| formula | symmetry | case | functional | theoretical bandgap [eV] | measured |
|---|---|---|---|---|---|
| ordered Mg0.5Zn0.5O | C2/m, no. 12 | uniaxial ε_[010] = -3%, ε_⊥ = 0 | AM05+U | 3.03 | Mg0.5Zn0.5O (alloy, P63mc): band gap = 4.5 eV (film) |
| Ag2GeMgS4 | I-4, no. 82 | - | RS-DDH+SOC | 2.59 | - |
| ordered GaP0.75As0.25 | P-43m, no. 215 | - | r2SCAN+SOC | 1.52 | GaP0.75As0.25 (alloy, F-43m): band gap = 2.12 eV (300 K, indirect, single-crystal epitaxial film, optical measurement) |
| AuCsTe2Zn | Cmme, no. 67 | - | r2SCAN+D3(BJ) | 1.76 | - |
| GeO4Ti | I-4m2, no. 119 | -1.2% equibiaxial strain in (001) | HSEsol | 4.11 | - |
| AlBNP | P3m1, no. 156 | uniaxial [1-100] strain of -3% | SCAN | 1.29 | - |
| 3R-molybdenum(IV) selenide | - | - | B1WC | 1.57 | MoSe2 (R3m): optical gap = 1.54 eV (nanostructure, 1 layer, photoluminescence) |
| FeHfRuSi | Imm2, no. 44 | - | HISS | 2.08 | - |